Computed values

formula & symmetry & case & functional & remark & result & lab value \\
\hline
LaSb$_2$AlO$_6$ & #146 & at 7.5 GPa & DFT-PBEsol & - & calculated smallest valence-to-conduction band gap at the same k-point 2.538 eV & - \\
TiHfSi$_2$O$_8$ & #47 & -1.5% biaxial strain in the (010) plane & DFT-r2SCAN & - & d$_{max}$ from Ti to its first coordination shell 2.027 angstrom; strain perpendicular to the (010) plane 0.534 % & - \\
PtFe$_6$Mn & #123 & - & MACE-MPA-0 (machine-learned potential) & - & modulus of rigidity (Hill average) 51.73 GPa; polycrystalline Young's modulus (Hill) 137.1 GPa; single-crystal elastic constant C11 160.9 GPa; single-crystal elastic constant C12 95.22 GPa; single-crystal elastic constant C13 131.5 GPa; single-crystal elastic constant C33 168.9 GPa & - \\
InGaAsBi & #25 & - & DFT (LDA) & - & V/N 29 Å^3/atom & - \\
K4PtNiH4 & P4/mmm & -3% uniaxial strain along [110], other dimensions held & MACE-MPA-0+D3(BJ) (machine-learned potential) & without LO-TO splitting & highest Γ-point phonon frequency 1959 cm⁻¹ & - \\
Nb$_4$TaN$_5$ & #12 & at 5 GPa & MACE-MPA-0 (machine-learned potential) & - & V/N 11 Å^3/atom & - \\
HgRb$_2$F$_4$ & #139 & - & LAK & - & orientationally averaged effective hole mass (harmonic average) 0.875 mₑ & - \\
InGaAlAs3 & Imm2 & -1.5% uniaxial strain along [010] & DFT-PBE & - & calculated smallest valence-to-conduction band gap at the same k-point 0.261 eV & - \\
FeCrAs & #189 & - & DFT-PBE & not the ground state & calculated band gap 0.0 eV & band gap 0 eV (metallic, no gap) \\
ScGe$_2$SbTe$_5$ & #156 & - & rev-vdW-DF2 & - & V/N 29 Å^3/atom & - \\
Pd3TeSe5 & P31m & - & PET-MAD-S 1.6 (machine-learned potential) & without LO-TO splitting & highest Γ-point phonon frequency 221 cm⁻¹ & - \\
CdMgSe$_2$ & #160 & +1% biaxial strain in the (10-10) plane, other dimensions held & DFT-PBE & doubtful & ε(0) 9 & - \\
CuNa$_2$Br$_3$ & #164 & - & PET-MAD-S 1.6 (machine-learned potential) & - & ΔH$_f$ -1.3 eV atom⁻¹ & - \\
NiCo$_2$Fe & #123 & +1% uniaxial strain along [100] & DFT (LDA) & doubtful & density of electronic states g(E) within roughly 0.2 eV on either side of the Fermi level 1.086 states/eV per atom & - \\
PdPtSi$_2$ & #31 & +2% uniaxial strain along [010] & DFT-PBE & - & density of electronic states g(E) within roughly 0.2 eV on either side of the Fermi level 0.246 states/eV per atom; strain energy 3.497 meV per atom; longitudinal stress in uniaxial tension (+) or compression (−) 3.335 GPa & - \\
SnHfMg$_4$O$_8$ & #10 & - & SevenNet-l3i5 (machine-learned potential) & - & V/N 12 Å^3/atom & - \\